Calculated properties

- tetragonal Ba4HfO12Pb2Zr [I4/mmm]: DFT (PBEsol) cell volume per atom 15.1 Å³ per atom
- rock-salt NSc: r2SCAN meta-GGA cell volume per atom 11.5 Å³ per atom [experiment: volume = 11.39 Å³/atom (diffraction)]
- hexagonal Lu [P6_3/mmc]: DFT (PBEsol) cell volume per atom 27.5 Å³ per atom [experiment: volume = 29.69 Å³/atom (diffraction)]
- monoclinic Al2GaInO6 [Cm]: SevenNet-0 (machine-learned potential) cell volume per atom 11.3 Å³ per atom
- pyrite-type RhSe2: PET-OMAD-S (machine-learned potential) cell volume per atom 17.9 Å³ per atom [experiment: volume = 17.84 Å³/atom (diffraction)]
- tetragonal Fe4Ni [I4/m]: DFT (PBE) cell volume per atom 11.7 Å³ per atom
- defect chalcopyrite CdIn2Se4: SevenNet-l3i5 (machine-learned potential) cell volume per atom 30.5 Å³ per atom
- hexagonal P2Se3Y4 [P-6m2]: PET-MAD-S 1.6 (machine-learned potential) cell volume per atom 27.3 Å³ per atom
- tetragonal B4C4LuY [P4/m]: DFT-LDA cell volume per atom 9.5 Å³ per atom
- tetragonal CdS2Sn [P4/mmm]: PET-OMat-S (machine-learned potential) cell volume per atom 22.9 Å³ per atom
- orthorhombic O5Ta2 [Pmmn]: DFT (PBE) cell volume per atom 14.2 Å³ per atom [experiment: O5Ta2 (Pmmm): volume = 12.73 Å³/atom (diffraction)]
- cotunnite-type CaH2: DFT (PBE) cell volume per atom 11.9 Å³ per atom [experiment: volume = 12.23 Å³/atom (293 K, diffraction)]